DFT results

We ran DFT (LDA) on GeSnO2 in P21/m, monoclinic (under 9 GPa) and found that its density of states within about 0.2 eV of the Fermi level is 0.057 states/eV per atom.
We ran rev-vdW-DF2 on Sn2Ge2SSe3 in Pm, monoclinic (under 1.5 GPa) and found that its volume is 23.9 Å³/atom.
When NaLiClBr in R3m, rhombohedral (under 0.5 GPa) is calculated with DFT-PBE, the lattice constant a is 3.924 Å, the lattice constant c is 19.44 Å, the density is 2.792 g/cm³, the mean distance to the nearest neighbour is 2.725 Å, the shortest distance from Na to its first shell of neighbours is 2.801 Å and the longest distance from Na to its first shell of neighbours is 2.936 Å.
We ran DFT-PBE on CaSrHf2O6 in P4/mmm (at 3 GPa) and found that its lattice constant a is 4.096 Å, its lattice constant c is 8.191 Å, its density is 7.017 g/cm³, its mean distance to the nearest neighbour is 2.212 Å and its mean distance from the Ca site to its 12 nearest neighbours is 2.881 Å.
When Ta in Fm-3m is calculated with DFT-PBEsol, the density of states within about 0.2 eV of the Fermi level is 1.228 states/eV per atom and the mean Fermi velocity is 5.569 10⁵ m/s.
When B1 lead(II) sulfide (under 8 GPa) is calculated with DFT-PBEsol, the lattice constant a is 5.696 Å, the density is 8.601 g/cm³, the mean distance to the nearest neighbour is 2.848 Å, the shortest distance from Pb to its first shell of neighbours is 2.848 Å, the longest distance from Pb to its first shell of neighbours is 2.848 Å and the change in volume is -10.13 %. Experimentally, PbS (cubic, Fm-3m) at ambient pressure has a = 5.94 Å. Experimentally, PbS (galena, Fm-3m) at ambient pressure has a density of 7.596 g/cm³ (calculated from lattice constants, X-ray cell).
We ran BLYP on PZT 50/50 (Pb2ZrTiO6) in P4mm, tetragonal (remark: doubtful: it relaxed to a cell whose proportions differ from the given one's by over 8%) and found that its volume is 15.6 Å³/atom.
When t-selenium is calculated with MACE-MPA-0 (machine-learned potential), the volume is 32.1 Å³/atom. In the lab, it shows a volume of 26.10 Å³/atom (diffraction).
When CdHgTe2 in P4/mmm, tetragonal is calculated with DFT (LDA), the volume is 26.4 Å³/atom.
When WMoSi4 in P2, monoclinic (-3% biaxial strain parallel to (001)) is calculated with DFT-PBEsol, the longest distance from Si to its first shell of neighbours is 2.594 Å and the strain normal to the (001) plane is 2.003 %.
When La5Re3NiO16 in P-1, triclinic is calculated with PBE+U, the magnetic moment is 0.00 μB/atom.
We ran DFT-r2SCAN on CuPO2 in P4mm, tetragonal and found that its calculated band gap is 0.00 eV.